DFT results

compound, space group, method, remark, highest phonon wavenumber at q = 0 (without LO–TO splitting) [1/cm], experiment
ZrPtGe2, "Pmn2_1, No. 31", PET-MAD-S 1.6 (machine-learned potential), without LO-TO splitting, 242, -
InTiF4, "P-43m, No. 215", DFT-PBE, without LO-TO splitting, 525, -
ordered Ga0.4Al0.6P0.8As0.2, "Cm, No. 8", PET-MAD-S 1.6 (machine-learned potential), without LO-TO splitting, 440, -
Ca2AgSi, "Amm2, No. 38", DFT-PBE, without LO-TO splitting, 240, -
Y2SSe2, P-6m2, MACE-MPA-0 (machine-learned potential), without LO-TO splitting, 365, -
InGa4P5, Cm, DFT-PBEsol, without LO-TO splitting, 376, -
Nb2WCN2, "P3m1, No. 156", DFT-PBE, without LO-TO splitting, 688, -
Sn2GeSeTe2, "P3m1, No. 156", DFT-PBEsol, without LO-TO splitting, 157, -
magnesium metasilicate, "C2/m, No. 12", MACE-MPA-0+D3(BJ) (machine-learned potential), without LO-TO splitting, 973, "MgSiO3 (R-3): highest zone-centre phonon 802 cm⁻¹ (powder, 293 K, Raman spectroscopy)"
SnGeSb2Te5, "Cm, No. 8", DFT-PBE, without LO-TO splitting, 139, -
PdNi5, C2/m, PET-OMat-S (machine-learned potential), without LO-TO splitting, 296, -
Bi4Sb2Te9, "Cm, No. 8", PET-MAD-S 1.6+D3(BJ) (machine-learned potential), without LO-TO splitting, 165, -
In2PBr, "Pmn2_1, No. 31", PET-OMat-S+D3(BJ) (machine-learned potential), without LO-TO splitting, 273, -
CoCu2, "C2/m, No. 12", MEAM (force field), without LO-TO splitting, 234, -
W2MoCrN4, Cm, SevenNet-l3i5 (machine-learned potential), without LO-TO splitting, 570, -
TaMoN2, "P-3m1, No. 164", SevenNet-l3i5 (machine-learned potential), without LO-TO splitting, 368, -
Cd2AsCl, P3m1, PET-MAD-S 1.6 (machine-learned potential), without LO-TO splitting, 222, -
ordered Na0.5Li0.5S, "C2/m, No. 12", DFT-PBEsol, without LO-TO splitting, 471, -
NiAg2Al5, "Pmm2, No. 25", DFT-PBEsol, without LO-TO splitting, 340, -
TiNiSi4, "R-3m, No. 166", SevenNet-l3i5 (machine-learned potential), without LO-TO splitting, 422, -
TiTa2Ru3, "P4/mmm, No. 123", PET-OMat-S (machine-learned potential), without LO-TO splitting, 264, -
Hf2TiC3, "Immm, No. 71", SevenNet-0 (machine-learned potential), without LO-TO splitting, 615, -
MnFeNi, P3m1, MACE-MPA-0 (machine-learned potential), without LO-TO splitting, 225, -
WGeSi, I4mm, PET-OMat-S (machine-learned potential), without LO-TO splitting, 349, -